- TiSiC2 (P-4m2, no. 115), P = 3 GPa: WC calculated smallest direct gap 0.356 eV
- CrB4 (Immm), +0.8% biaxial strain in the (001) plane: PET-OMAD-S (machine-learned potential) volume 7.4 Å³/atom [experimental value: unstrained CrB4 (Immm): volume = 7.45 Å³/atom (diffraction)]